Simulation summary

anatase TiO2 (space group I41/amd), +1.2% biaxial strain in the (001) plane | PET-OMAD-S (machine-learned potential) | volume: 11.4 Å³/atom [expt.: unstrained TiO2 (I41/amd): volume 11.35 Å³/atom (298 K, diffraction)]
TiVSi4 (space group P2/c), -2% uniaxial strain along [100] | DFT (LDA) | density of states within about 0.4 eV of the Fermi level: 0.366 states/eV per atom | energy relative to the unstrained cell: 4.273 meV/atom | uniaxial stress, positive in tension: -5.279 GPa
AlO7Si2Y (space group C2/m, #12) | DFT-PBE | density: 3.809 g/cm³ | mean distance to the nearest neighbour: 1.713 Å | lattice constant a: 10.27 Å | lattice constant b: 8.277 Å | lattice constant c: 6.585 Å | β of the conventional cell: 117.8 °
C54 titanium disilicide, at 6 GPa | DFT-PBEsol | volume: 13.3 Å³/atom [expt.: TiSi2 (Fddd) at ambient pressure: volume 14.14 Å³/atom (diffraction)]
AlC2Ta3 (space group P63/mmc, #194) | DFT-PBE | volume: 13.4 Å³/atom [expt.: volume 13.18 Å³/atom (293 K, diffraction)]
CdCl2-type nickel dichloride | rev-vdW-DF2 (remark: without LO-TO splitting) | highest zone-center phonon: 261 cm-1
Y2InN3 (space group C2/c) | DFT-PBE (remark: doubtful: it includes the strain energy of another functional's geometry) | formation energy: -1.03 eV/atom
Hg2STe (space group P63mc, #186) | DFT-PBEsol | volume: 30.0 Å³/atom
GaInN6Sc4 (space group Pm, #6) | PET-OMAD-S (machine-learned potential) | formation energy: -1.36 eV/atom
Nb3Ni3SnGeSi2 (space group Pm) | DFT-PBEsol | formation energy: -0.39 eV/atom
Ge3Si (space group R-3m, #166), ε_biax = +3% in the (0001) plane, all other strains zero | Tersoff (force field) | energy relative to the unstrained cell: 23.83 meV/atom | mean in-plane stress, positive in tension: 5.428 GPa
C2CrTi (space group P4/mmm, #123), constrained to the TiNbC2 lattice | PET-OMat-S (machine-learned potential) (remark: without LO-TO splitting) | highest zone-center phonon: 532 cm-1
O8Ti3Zr (space group P2/m, #10), -1.5% (100) biaxial strain | DFT-PBE | volume: 11.1 Å³/atom
Mg3ZnO4 (space group Cmmm), +2.4% biaxial strain in the (001) plane, other dimensions held | DFT-PBEsol | energy relative to the unstrained cell: 12.62 meV/atom | mean in-plane stress, positive in tension: 8.864 GPa
C2Ge2PbSi3 (space group P3m1, #156) | rev-vdW-DF2 | density of states within about 0.2 eV of the Fermi level: 0.173 states/eV per atom
Zr4Sn2CN (space group P-3m1) | PET-OMat-S (machine-learned potential) | volume: 17.8 Å³/atom
Sn2SSe, sheet, +1.2% uniaxial strain along a shortest lattice vector | rev-vdW-DF2 (remark: doubtful) | electron affinity: 3.54 eV
Ge2SbScSe5 (space group P3m1, #156) | rev-vdW-DF2 (remark: doubtful) | electron effective mass: 0.58 m_e
KNi2In9 (space group P6/mmm), -2% biaxial strain in the (11-20) plane | DFT-PBE | density of states within about 0.4 eV of the Fermi level: 0.347 states/eV per atom
zincite (zinc(II) oxide), +1.5% (11-20) biaxial strain | HSE06@PBE | calculated band gap: 2.34 eV [expt.: unstrained ZnO (P63mc): band gap 3.2 eV (bulk)]
BaHfO6SrTi (space group F-43m, #216), -2.25% (001) biaxial strain | DFT (LDA) | calculated smallest direct gap: 2.429 eV
Cd2SSe (space group P3m1, #156) | hybrid DFT (HSE06) | calculated smallest direct gap: 1.764 eV
WAs2 (space group P6222) | SevenNet-0 (machine-learned potential) | volume: 16.0 Å³/atom
F2In, sheet | DFT-PBE | work function: 4.76 eV
GaAl2Sb3 (space group Imm2) | DFT-PBEsol (remark: doubtful) | static dielectric constant: 15.3
NbO6Sr2Ti (space group P4/mmm, #123), -3% (001) biaxial strain | MACE-MPA-0 (machine-learned potential) | volume: 12.5 Å³/atom
AlCu2InO4 (space group P-3m1, #164) | DFT-PBEsol (remark: doubtful) | hole mass (harmonic mean over directions): 3.166 m_e
PtCoPd (space group I4mm) | EAM (force field) | bulk modulus: 238 GPa
MoS2Se2W (space group P3m1, #156), -4.5% (0001) biaxial strain | hybrid DFT (HSE06) | calculated band gap: 1.35 eV [expt.: MoS2Se2W (alloy, P63/mmc): optical gap 1.74 eV (nanostructure, UV-Vis absorbance)]
2H-gallium(III) arsenide, +1% (10-10) biaxial strain | mBJ | calculated smallest direct gap: 1.372 eV [expt.: unstrained GaAs (zincblende, F-43m): band gap 1.4 eV]
Mo2N3W (space group P63/mmc, #194) | DFT-PBE (remark: doubtful: it includes the strain energy of another functional's geometry) | energy relative to the P-6m2 order: -2.326 meV/atom
BaO6ScSrTa (space group P4/nmm, #129) | MACE-MPA-0 (machine-learned potential) | highest zone-centre vibration of the computed cell: 801.4 cm⁻¹ | energy relative to the F-43m order: -3.519 meV/atom